First-principles data

Calculations on ZrNbSiGe (Pmm2) with PET-OMat-S (machine-learned potential) yield a modulus of rigidity (Hill average) of 39.96 GPa, a Hill-averaged Young's modulus of 108.8 GPa, a Poisson's ratio (Hill) of 0.361, a longitudinal sound speed in the polycrystalline material of 5.253 km/s, an isotropic aggregate VS of 2.448 km/s and a Debye temperature from elastic constants of 314.7 K. With PET-OMAD-S (machine-learned potential), we obtain for Al1 N2 Sc1 (P4/mmm, no. 123) a modulus of rigidity (Hill average) of 173.7 GPa, a Hill-averaged Young's modulus of 407.2 GPa, a c11 of 475.1 GPa, a c12 of 45.46 GPa, a c13 of 110.7 GPa and a c33 of 380.0 GPa. Calculations on Ag (Fm3̄m, no. 225) with PET-OMat-S (machine-learned potential) yield a modulus of rigidity (Hill average) of 21.85 GPa, a Hill-averaged Young's modulus of 60.51 GPa, a c11 of 102.4 GPa, a c12 of 79.86 GPa, a c44 of 33.95 GPa and a Poisson's ratio (Hill) of 0.385. Measurements on it find a shear modulus of 29 GPa (polycrystal, cast block, average over directions, torsion), a Young's modulus of 82.7 GPa (fcc), a C11 of 124 GPa (single crystal, 300 K), a C12 of 89.7 GPa (fcc, single crystal, 298 K), a C44 of 46.1 GPa and a Poisson's ratio of 0.38 (298 K). Calculations on B4 Ce1 Co6 Y1 (P6/mmm, no. 191) with PET-OMat-S (machine-learned potential) yield a modulus of rigidity (Hill average) of 113.4 GPa, a Hill-averaged Young's modulus of 286.2 GPa, a c11 of 363.6 GPa, a c12 of 85.40 GPa, a c13 of 153.2 GPa and a c33 of 289.8 GPa. Calculations on Ga1 In1 Te2 (R3m, no. 160) with PBE+D3(BJ) yield a modulus of rigidity (Hill average) of 15.83 GPa, a Hill-averaged Young's modulus of 39.18 GPa, a c11 of 59.32 GPa, a c12 of 15.97 GPa, a c13 of 12.65 GPa and a c33 of 32.69 GPa. With PET-OMat-S (machine-learned potential), we obtain for skutterudite IrSb₃ a modulus of rigidity (Hill average) of 54.46 GPa, a Hill-averaged Young's modulus of 137.9 GPa, a c11 of 190.4 GPa, a c12 of 52.19 GPa, a c44 of 46.41 GPa and a Poisson's ratio (Hill) of 0.266. With PBEsol, we obtain for zinc-blende ZrC (F4̄3m, no. 216) a modulus of rigidity (Hill average) of 36.06 GPa, a Hill-averaged Young's modulus of 100.3 GPa, a c11 of 181.8 GPa, a c12 of 139.2 GPa and a c44 of 51.31 GPa. In experiments on ZrC (Fm-3m), the shear modulus is 166 GPa (isotropic average) and the Young's modulus is 395 GPa (298 K). With SevenNet-0 (machine-learned potential), we obtain for Lu1 O7 Sc1 Si2 (C2/m, no. 12) (C2 ordered phase, 67% dissimilar pairs) a modulus of rigidity (Hill average) of 64.79 GPa, a Hill-averaged Young's modulus of 169.8 GPa, a maximum phonon frequency at Γ (simulation cell) of 1086 cm⁻¹, a Poisson's ratio (Hill) of 0.311, a longitudinal sound speed in the polycrystalline material of 7.025 km/s and an isotropic aggregate VS of 3.681 km/s. With PET-MAD-S 1.6+D3(BJ) (machine-learned potential), we obtain for As1 Sb1 Se2 Te1 (P2/m, no. 10) a modulus of rigidity (Hill average) of 20.08 GPa, a Hill-averaged Young's modulus of 50.96 GPa and a Poisson's ratio (Hill) of 0.269. With EAM (force field), we obtain for face-centered cubic Pt a modulus of rigidity (Hill average) of 42.99 GPa, a Hill-averaged Young's modulus of 121.6 GPa, a c11 of 264.8 GPa, a c12 of 222.5 GPa and a c44 of 68.95 GPa. Experimentally, it has a shear modulus of 64 GPa (fcc), a Young's modulus of 168 GPa (isotropic), a C11 of 346.7 GPa (single crystal, 300 K), a C12 of 250.7 GPa (cubic, single crystal) and a C44 of 76 GPa (fcc). Calculations on Fe1 O6 Ru1 Sr2 (Fm3̄m, no. 225) with MACE-MPA-0 (machine-learned potential) yield a modulus of rigidity (Hill average) of 72.12 GPa, a Hill-averaged Young's modulus of 188.6 GPa, a c11 of 265.4 GPa, a c12 of 112.6 GPa, a c44 of 69.41 GPa and a Poisson's ratio (Hill) of 0.308. Calculations on cubic perovskite RbMgF₃ with r2SCAN yield a modulus of rigidity (Hill average) of 51.03 GPa, a Hill-averaged Young's modulus of 126.0 GPa, a c11 of 138.7 GPa, a c12 of 49.26 GPa and a c44 of 55.74 GPa. With GFN1-xTB (tight binding), we obtain for Co2 Ni1 Ru1 Si8 (Cmmm, no. 65) (remark: doubtful: it relaxed to a cell whose proportions differ from the given one's by over 8%) a modulus of rigidity (Hill average) of 29.50 GPa, a Hill-averaged Young's modulus of 82.34 GPa, a Poisson's ratio (Hill) of 0.395, a longitudinal sound speed in the polycrystalline material of 6.014 km/s, an isotropic aggregate VS of 2.501 km/s and a Debye temperature from elastic constants of 343.6 K. Calculations on Ga1 N8 Sc7 (P2/m, no. 10) with PET-OMat-S (machine-learned potential) yield a modulus of rigidity (Hill average) of 132.0 GPa, a Hill-averaged Young's modulus of 322.6 GPa, a Poisson's ratio (Hill) of 0.222, a longitudinal sound speed in the polycrystalline material of 9.021 km/s, an isotropic aggregate VS of 5.391 km/s and a Debye temperature from elastic constants of 790.5 K. Calculations on Ge5 Si3 Sn2 (R3m, no. 160) with SevenNet-l3i5 (machine-learned potential) yield a modulus of rigidity (Hill average) of 24.28 GPa, a Hill-averaged Young's modulus of 65.11 GPa, a c11 of 105.3 GPa, a c12 of 50.74 GPa, a c13 of 47.19 GPa and a c33 of 112.2 GPa. With PBEsol, we obtain for wurtzite AlP a modulus of rigidity (Hill average) of 43.81 GPa, a Hill-averaged Young's modulus of 112.5 GPa, a c11 of 151.4 GPa, a c12 of 61.20 GPa and a c13 of 46.15 GPa.